* C (Fd-3m): BLYP volume 6.0 Å³ per atom [measured: volume = 5.67 Å³/atom (303 K, diffraction)]
* FeTeSe (Pmn2_1): PET-OMat-S (machine-learned potential) volume 18.9 Å³ per atom
* Sn2CoMnLa2 (P-4m2): MACE-MPA-0 (machine-learned potential) volume 25.4 Å³ per atom
* CdHg3Te4 (P-43m): PBE+D3 volume 34.9 Å³ per atom